First-principles data

A cobalt atom occupying a niobium lattice site (Co_Nb) in ferroelectric LiNbO₃ was studied in r2SCAN with HSE06 band edges (remark: further charges may be stable), where its zero-phonon line (ZPL) for electron capture at q = -1 equals 2.81 eV, its reorganisation energy λ for electron capture by a centre of charge -1 equals 0.77 eV, its mean phonon energy E_ph for capture of an electron by the -1 charge state equals 82 meV, its lower limit of the Huang-Rhys parameter for electron capture at q = -1 equals 9.4, its classical barrier for electron capture by multiphonon emission at a center of charge -1 equals 1.33 eV and its PL band maximum ħω_max for radiative capture of a CBM electron in charge state -1 equals 2.03 eV.
a (111)-oriented half-Heusler TiIrSb surface (Ti termination above Ir, from the bulk band edges) was studied in hybrid DFT (HSE06), where its E_vac − E_VBM equals 4.4 eV.
Within DFT (r2SCAN), monoclinic Sr₃B₂S₆ (space group C2/c) is found to have a V/N of 23 A^3/atom. When Sr3B2S6 (C2/c) is measured, the volume is 23.05 Å³/atom (diffraction).
Within r2SCAN+rVV10 with HSE06 band edges, oxygen at a substitutional site (O_Te) in trigonal Te is found to have a (0/2-) charge transition level above the VBM of 0.41 eV and a (0/2-) charge transition level below the CBM of 0.20 eV.
a (100)-oriented orthorhombic ScSi surface (space group Pnma) (Sc termination above Si) was studied in DFT (r2SCAN), where its work function Φ equals 2.3 eV.
a (110)-oriented tetragonal Mn₇Pd₉ surface (space group I4/mmm) (Mn₃Pd termination above 4 Pd) was studied in DFT (r2SCAN), where its work function Φ equals 3.8 eV.
The (010) surface of BaCoOS (space group Cmcm) (ending in S over Ba, from the bulk band edges) was studied in DFT (r2SCAN), where its electron affinity χ equals 3.4 eV.
A chromium atom occupying a gallium lattice site (Cr_Ga) in β-Ga₂O₃ (site 4i at 0.34 0 0.19) was studied in r2SCAN with HSE06 band edges, where its number of unpaired spins in charge state +2 equals 1, its number of unpaired spins in charge state +1 equals 2 and its number of unpaired spins in charge state 0 equals 3.